Simulation summary

Calculations on a sheet of indium aluminum gallium telluride In<sub>10</sub>AlGaTe<sub>12</sub> with r2SCAN (remark: doubtful) yield an electron affinity of 3.79 eV.
With PBEsol, we obtain for gallium replacing silicon (4-fold site) in Si<sub>2</sub>CGe (P3m1, no. 156) (1 in 18) (remark: doubtful) a density of states within about 0.4 eV of the Fermi energy of 0.242 states/eV per atom.
Calculations on a neutral missing cesium atom in vacancy-ordered double perovskite HfCs<sub>2</sub>Cl<sub>6</sub> (36-atom cell, from the pure elements) with PET-OMat-S (machine-learned potential) yield a defect formation enthalpy ΔH<sub>f</sub> of 3.79 eV.
Calculations on WHfMo2Se8 (Pmm2) with SCAN yield a density of states within about 0.4 eV of the Fermi energy of 0.276 states/eV per atom.
Calculations on the (100) face of Co-Ni-Al compound Co<sub>2</sub>NiAl (I4/mmm, no. 139) (7.1 Å film) with PBEsol yield a magnetization M of 0.78 Bohr magnetons per atom.
With PBEsol, we obtain for arsenic replacing silicon in tantalum silicide Ta<sub>2</sub>Si (I4/mcm, no. 140) (1 in 8) a substitution energy of 0.88 eV.
With r2SCAN, we obtain for a neutral Mg vacancy in KMgBi (P4/nmm) (24-atom cell, from the pure elements) a defect formation enthalpy ΔH<sub>f</sub> of 2.26 eV.
Measurements on GaAl2N3 (alloy, P63mc) find a band gap of 4.87 eV (film, optical transmittance and reflectance). With r2SCAN, we obtain for indium replacing gallium (site 1 of 2) in gallium aluminum nitride GaAl<sub>2</sub>N<sub>3</sub> (Pm, no. 6) (1 in 4) a calculated width of the largest electronic gap close to E<sub>F</sub> of 3.085 eV and a calculated energy gap between occupied and unoccupied states of 3.085 eV.
With PBEsol, we obtain for a neutral missing nitrogen atom (next to 1 Hf and 5 Ti) in hafnium titanium nitride Hf<sub>2</sub>Ti<sub>3</sub>N<sub>5</sub> (I4/mmm, no. 139) (50-atom cell, from the pure elements) a defect formation enthalpy ΔH<sub>f</sub> of 2.78 eV.
Calculations on the zirconium phosphide ZrP<sub>2</sub> (Pnma, no. 62) with PBE (remark: doubtful: it includes the strain energy of another functional's geometry) yield a ΔE<sub>f</sub> of -1.03 eV per atom.
Calculations on the (100) surface of HfZrO4 (P21) (10.1 Å film) with r2SCAN yield an ionization potential (IP) of 7.39 eV.
With PBE, we obtain for the (11-20) surface of Pb5S4Se (R-3m) (8.4 Å film) an ionization potential (IP) of 4.57 eV.